Calculated properties

compound, symmetry, theory, remark, result, lab value
TaNi6Ge3Si3, "P-6m2, #187", LDA, "doubtful: the average over energy may be far from the value at the Fermi level itself, and can even change the other way", density of states within about 0.4 eV of the Fermi level 0.531 states/eV per atom, -
TaTiNb2Cu4, "P4mm, #99", AM05, -, density of states within about 0.2 eV of the Fermi level 0.771 states/eV per atom, -
Mg3SbH3, Pm-3m, GLLB-SC, -, hole mass (harmonic mean over directions) 0.678 m_e, -
dicobalt silicide, "Fm-3m, #225", PBE, -, volume 12 Å³/atom, Co2Si (Pnma): volume 10.89 Å³/atom (diffraction)